How well do first-principles methods describe Dy3CoGaS7 (P63)?

Lattice constant c: calculated: PBE 6.172 Å | lab: 6.073 Å (powder XRD)
Lattice constant a: calculated: PBE 9.52 Å | lab: 9.531 Å (powder XRD)